Computed values

Compound  Space group  Case  Functional  Remark  Result  observed
cubic perovskite CsHgF3  -  (001) biaxial strain, ε∥ = +2%, ε⊥ = 0  HSE06+D3(BJ)  -  theoretical min. direct gap 4.228 eV  -
Pb3F5Br  Cmc21, #36  at 4.5 GPa  DFT (PBEsol)  -  volume per atom 17.3 Å³ per atom  -
HfZr2TiO8  Pmm2, #25  at 6 GPa  CHGNet 0.3.0 (machine-learned potential)  -  volume per atom 10.5 Å³ per atom  -
C5Si9  R3m, #160  -  MACE-MPA-0 (machine-learned potential)  without LO-TO splitting  highest phonon wavenumber at q = 0 (without LO–TO splitting) 729 cm⁻¹  -
HfZr2GeO8  C222, #21  -  HSE06 hybrid DFT  -  theoretical band gap Eg 5.39 eV  -
half-Heusler TiCoAs  F-43m, #216  -  DFT (PBE)  -  volume per atom 14.7 Å³ per atom  -
LiOH  P4/nmm  +1.5% uniaxial strain along [100], other dimensions held  PBE+D3(BJ)  -  wavenumber of the lowest-lying optical phonon at the Brillouin zone centre (negative if imaginary) 287.8 cm⁻¹; average ε∞ 2.361; polarization-averaged long-wavelength refractive index 1.537  unstrained LiOH (P4/nmm): refractive index = 1.464 (at 589 nm)
α-quartz SiO2  P3221  -  MACE-MPA-0 (machine-learned potential)  -  total-energy difference E − E_C2221 8.11 meV/atom  -
In2GaAlO6  P-6m2, #187  (11-20) plane strained biaxially by +2%  DFT (PBEsol)  without LO-TO splitting  highest phonon wavenumber at q = 0 (without LO–TO splitting) 674 cm⁻¹  -
CdZnH2F2  Cmmm  at 15 GPa  DFT (PBEsol)  -  lattice parameter along the a axis 5.591 Å; lattice constant b 7.204 Å; cell parameter along the c axis 2.946 Å; volumetric mass density 6.096 g/cc; mean NN distance 1.815 Å; smallest first-neighbour distance of fluorine 1.905 Å  -
SnGe2Si3N8  C2, #5  (001) plane strained biaxially by -1%  DFT (PBEsol)  -  largest Sn–ligand distance in the first coordination shell 1.985 Å; lattice strain perpendicular to the (001) planes 0.635 %  -
IrPtCu9Al  Imm2  -  DFT-LDA  -  largest Pt–ligand distance in the first coordination shell 2.588 Å  -
hcp Sn  P63/mmc  -  BLYP  doubtful  mean carrier speed at the Fermi energy 9.837 10⁵ m/s  -
In2SeS  -  2D sheet, biaxially strained in plane by +2.4%  DFT (PBEsol)  -  mean NN distance 2.598 Å; out-of-plane distance between the outermost atoms 5.144 Å; smallest first-neighbour distance of indium 2.556 Å; largest In–ligand distance in the first coordination shell 2.773 Å  -
V2Nb4C3  P-3m1, #164  -  DFT (PBE)  -  volume per atom 13.1 Å³ per atom  -
Ag2CuSn  Pmn21, #31  [001]–[100] shear strain: +6.75%  DFT (PBEsol)  -  electronic DOS in a window of about ±0.2 eV centered on the Fermi energy 0.263 states/eV per atom; strain energy Es 8.750 meV/atom; σ_shear 2.447 GPa  -